First-principles data

formula; space group; system; observed; theory; remark; result
GaAlTe2; P-6m2; at 300 K; -; r2SCAN+rVV10; -; "median group velocity of heat-carrying phonons along the direction of lowest thermal conductivity 1.5 km/s; κ-weighted median phonon lifetime for transport along the least conductive direction 100 ps"
KW₃Cl₉; No. 162; -; -; r2SCAN+U; -; "mean on-site interatomic force constant (IFC) for K 12 N/m; mean on-site interatomic force constant (IFC) for W 268 N/m; mean on-site interatomic force constant (IFC) for Cl 105 N/m"
AuScSnS₃; No. 63; at 300 K; -; r2SCAN meta-GGA; -; "frequency at 50% cumulative lattice thermal conductivity 67 1/cm; frequency at 90% cumulative lattice thermal conductivity 212 1/cm"
Zr6Pt7Al16; Fm-3m; -; -; r2SCAN meta-GGA; without LO-TO splitting; top zone-centre optical mode 405 1/cm
Cu₄HfSe₄; No. 121; -; -; r2SCAN meta-GGA; signs depend on the cell's orientation; "63 component of the linear electro-optic tensor r 1.97 pm/V; 41 component of the linear electro-optic tensor r 1.68 pm/V"
CdIn₂SiAs₄; No. 121; -; -; r2SCAN+rVV10 and r2SCAN; -; isotropic average of the electronic dielectric tensor 11.88
Li2Ti6O13; C2/m; holes; -; HSE06+SOC; The holes are so heavy that they may hop rather than move in bands, which the calculation assumes; "S at carrier concentration 1e+18 cm⁻³ and T = 600 K 821 uV/K; S at carrier concentration 1e+19 cm⁻³ and T = 600 K 623 uV/K; S at carrier concentration 1e+20 cm⁻³ and T = 600 K 424 uV/K; S at carrier concentration 1e+21 cm⁻³ and T = 600 K 225 uV/K"
double perovskite LiSm₂OsO₆; -; at 300 K; -; r2SCAN meta-GGA; -; "lattice thermal conductivity along the a axis within a single 100 nm grain 2.6 W/m·K; b-axis lattice thermal conductivity of a single 100 nm grain 2.4 W/m·K; lattice contribution to the thermal conductivity along c within one grain of size 100 nm 2.6 W/m·K"
Sm3Sb5O12; I-43m; -; -; r2SCAN meta-GGA; -; "elastic constant C11 136 GPa; elastic constant C12 33.3 GPa; elastic constant C44 40.6 GPa"
MgSn2O5; Cmcm; -; -; r2SCAN meta-GGA; -; V/N 13.0 A^3/atom
YbRu2P2; I4/mmm; -; -; r2SCAN meta-GGA; -; "√⟨u²⟩ per Cartesian component for Yb at 298 K 0.077 Å; √⟨u²⟩ per Cartesian component for Ru at 298 K 0.058 Å; √⟨u²⟩ per Cartesian component for P at 298 K 0.065 Å"
UH4C8O6; P-1; -; -; r2SCAN and r2SCAN+rVV10; -; total (electronic + ionic) dielectric constant 5.1
La₃NiInS₇; No. 173; at 300 K; -; r2SCAN meta-GGA; -; "size of cubic forces relative to harmonic forces in per cent for classical thermal motion 19; Γ_4ph as a percentage of Γ_total for heat-carrying phonons 5; percentage contribution of tunneling to thermal conductivity 16"
PrCl₂F; No. 194; -; -; r2SCAN meta-GGA; -; "Fröhlich coupling constant αh 4.4; dimensionless Fröhlich coupling strength for conduction electrons 4.2"
Bi(TeO₃)F; No. 29; -; -; r2SCAN meta-GGA; -; "max. EO coefficient rij 12.2 pm/V; (n³r)_max 126 pm/V; largest n³r divided by the dielectric constant along the field 2.36 pm/V"
312 MAX phase Ti₃SnC₂; -; -; -; PBEsol+SOC; -; room-temperature resistivity 14.0 μΩ-cm
Sr₂LaSbO₆; No. 14; at 300 K; -; r2SCAN meta-GGA; -; "frequency at which the normalised accumulated lattice thermal conductivity for 100 nm crystallites reaches 50% 64 1/cm; frequency at which the normalised accumulated lattice thermal conductivity for 100 nm crystallites reaches 90% 204 1/cm"
MnSO₄; No. 31; at 300 K; -; r2SCAN+U; -; "lattice thermal conductivity along the a axis within a single 100 nm grain 2.3 W/m·K; b-axis lattice thermal conductivity of a single 100 nm grain 2.1 W/m·K; lattice contribution to the thermal conductivity along c within one grain of size 100 nm 2.4 W/m·K"
YbFe₄Sb₁₂ skutterudite; -; XPS Fe 2p signal, reference: LaFePO, in space group 129; -; r2SCAN meta-GGA; -; "Fermi-level-referenced binding energy (BE) 706.53 eV; core-level shift -0.27 eV; initial-state shift -0.08 eV; final-state screening contribution to the chemical shift -0.18 eV"
RbCuHfSe2S; Cmcm; at 300 K; -; r2SCAN meta-GGA; -; "κ_lat (a axis) 2.9 W/m·K; κph ∥ b 0.56 W/m·K; c-axis lattice thermal conductivity 2.7 W/m·K"
Ba₆ZrO₈; No. 225; holes; -; HSE06+SOC; -; "S at carrier concentration 1e+18 cm⁻³ and T = 600 K 774 uV/K; S at carrier concentration 1e+19 cm⁻³ and T = 600 K 576 uV/K; S at carrier concentration 1e+20 cm⁻³ and T = 600 K 380 uV/K; S at carrier concentration 1e+21 cm⁻³ and T = 600 K 194 uV/K"
Ba₂Sr(BO₃)₂; No. 166; -; -; r2SCAN meta-GGA; -; "u_rms of Ba along c at 298 K 0.114 Å; rms vibrational amplitude of barium in a direction perpendicular to c at 298 K 0.090 Å; u_rms of Sr along c at 298 K 0.084 Å; rms vibrational amplitude of strontium in a direction perpendicular to c at 298 K 0.084 Å; u_rms of B along c at 298 K 0.094 Å; rms vibrational amplitude of boron in a direction perpendicular to c at 298 K 0.084 Å"
Ba₂LaAg₅Se₆; No. 12; holes; -; r2SCAN+SOC; -; "maximum power factor divided by relaxation time at 300 K 3.7 ×10¹⁰ W/(m K² s); maximum power factor divided by relaxation time at 600 K 8.5 ×10¹⁰ W/(m K² s); maximum power factor divided by relaxation time at 900 K 16 ×10¹⁰ W/(m K² s)"
Cs₂KYF₆; No. 225; holes; -; HSE06+SOC; The holes are so heavy that they may hop rather than move in bands, which the calculation assumes; "maximum power factor divided by relaxation time at 300 K 12 ×10¹⁰ W/(m K² s); maximum power factor divided by relaxation time at 600 K 12 ×10¹⁰ W/(m K² s); maximum power factor divided by relaxation time at 900 K 11 ×10¹⁰ W/(m K² s)"
orthorhombic CoSe₂; No. 58; -; CoSe2 (Pa-3): volume 16.76 Å³/atom (diffraction); r2SCAN meta-GGA; -; V/N 17.4 A^3/atom
BaNb₂O₆; No. 20; holes; -; r2SCAN+SOC; The holes are so heavy that they may hop rather than move in bands, which the calculation assumes; "S at carrier concentration 1e+18 cm⁻³ and T = 300 K 717 uV/K; S at carrier concentration 1e+19 cm⁻³ and T = 300 K 519 uV/K; S at carrier concentration 1e+20 cm⁻³ and T = 300 K 322 uV/K; S at carrier concentration 1e+21 cm⁻³ and T = 300 K 135 uV/K"
CuInZrSe₃; No. 63; n-type carriers; -; r2SCAN+SOC; The undoped crystal's own electrons and holes change the coefficient by 10 μV/K or more up to 10¹⁹ per cm³ at 600 K and up to 10²⁰ at 900 K, and the second set's often at heavier doping and lower temperature too. Those values hang on the gap, and on giving electrons and holes the same relaxation time. r2SCAN usually makes a gap too narrow. HSE06 gives these bands a gap of 0.78 eV; "S at carrier concentration 1e+18 cm⁻³ and T = 600 K -185 uV/K; S at carrier concentration 1e+19 cm⁻³ and T = 600 K -435 uV/K; S at carrier concentration 1e+20 cm⁻³ and T = 600 K -265 uV/K; S at carrier concentration 1e+21 cm⁻³ and T = 600 K -81 uV/K"
BaGe₇P₁₂; No. 148; -; -; r2SCAN meta-GGA; -; calculated min. direct gap 1.39 eV
Li₂BeSiS₄; No. 82; -; -; r2SCAN meta-GGA; -; "u_rms of S along c at 298 K 0.103 Å; rms vibrational amplitude of sulfur in a direction perpendicular to c at 298 K 0.094 Å"
Na₈CeSi₆O₁₈; No. 166; n-type carriers; -; HSE06+SOC; The electrons are so heavy that they may hop rather than move in bands, which the calculation assumes; "S at carrier concentration 1e+18 cm⁻³ and T = 600 K -946 uV/K; S at carrier concentration 1e+19 cm⁻³ and T = 600 K -748 uV/K; S at carrier concentration 1e+20 cm⁻³ and T = 600 K -550 uV/K; S at carrier concentration 1e+21 cm⁻³ and T = 600 K -354 uV/K"
NaSr2PuO6; P21/c; at 300 K; -; r2SCAN meta-GGA; -; "frequency at which the normalised accumulated lattice thermal conductivity for 100 nm crystallites reaches 50% 54 1/cm; frequency at which the normalised accumulated lattice thermal conductivity for 100 nm crystallites reaches 90% 347 1/cm"
TiCoRuAl; No. 216; -; -; r2SCAN+SOC; The undoped crystal's own electrons and holes change the coefficient by 10 μV/K or more up to 10¹⁹ per cm³ at 300 K, up to 10²⁰ at 600 K and up to 10²⁰ at 900 K, and the second set's often at heavier doping and lower temperature too. Those values hang on the gap, and on giving electrons and holes the same relaxation time. HSE06 gives these bands a gap of 0.80 eV; "thermopower S (undoped, T = 300 K) -12 uV/K; thermopower S (undoped, T = 600 K) 3 uV/K; thermopower S (undoped, T = 900 K) 13 uV/K"